Calculations on Cu₂CsF₆ (I4₁/amd, No. 141) with PBE yield a largest atomic moment of 0.76 μB, a magnetisation of 0.00 T and a size of the spin polarisation at Fermi level of 0.0 %.

With r²SCAN+D4, we obtain for NbTiI₅ (P1̄, No. 2) a net magnetic moment of 0.00 μB/atom.

Calculations on TaRbCl₆ (C2/c, No. 15) with r²SCAN+rVV10 yield a net magnetic moment of 0.00 μB/atom.

Calculations on MoCsF₄ (Immm, No. 71) with r2SCAN yield a density of 4.52 g/cm³ and a cohesive energy of 4.46 eV/atom.

Calculations on HfCrRbF₇ (Amm2, No. 38) (element: Cr) with PET-OMat, harmonic (on a structure that the potential relaxed and DFT didn't) yield a lowest optical phonon at Γ (negative if imaginary) by a learned potential of 9 cm⁻¹, a highest phonon at Γ without the LO shift by a learned potential of 632 cm⁻¹, a lowest phonon among the waves that double the cell (negative if imaginary) by a learned potential of 6 cm⁻¹, a most imaginary phonon (negative, or 0 if there is none) by a learned potential of 0 cm⁻¹, a top of the phonon spectrum by a learned potential of 632 cm⁻¹ and a mean phonon frequency by a learned potential of 237 cm⁻¹.

With r²SCAN+rVV10, we obtain for LiH₄BO₄ (I4̄, No. 82) a net magnetic moment of 0.00 μB/atom.

With r²SCAN+rVV10, we obtain for RaLiSeF (P4/nmm, No. 129) a density of 6.09 g/cm³, an energy above competing phases of 39 meV/atom and a cohesive energy of 4.41 eV/atom.

Calculations on FeLiSi₂O₆ (P2₁, No. 4) with r²SCAN+U yield a volume of 26.9 Å³/atom. Measurements on FeLiSi2O6 (C2/c) find a volume of 10.39 Å³/atom (diffraction).

With r²SCAN+rVV10, we obtain for Ag2ICl (R-3m) a formation energy of -0.45 eV/atom.

With r2SCAN, we obtain for BNTe3 (P321) a volume of 26.0 Å³/atom.

Calculations on hexagonal Rb3Sb (P63/mmc) with PBE yield a density of 3.09 g/cm³, an energy above competing phases of -56 meV/atom and a cohesive energy of 1.62 eV/atom. In the lab, Rb3Sb (cubic) shows a density of 3.64 g/cm³ (X-ray density).

Calculations on Sr2PCl (R-3m) with HSE06 yield a theoretical least direct gap of 2.38 eV.

With r²SCAN+rVV10, we obtain for Li₂CsBr₃ (Immm, No. 71) a volume of 28.3 Å³/atom.

With r²SCAN+rVV10, we obtain for TiKSb (P4/nmm, No. 129) a theoretical band gap of 0.00 eV.

With r2SCAN, we obtain for Ho5In3 (Pbam) a volume of 27.7 Å³/atom.

Calculations on HgAgSBr (Pmc2₁, No. 26) with HSE06 yield a theoretical least direct gap of 2.73 eV.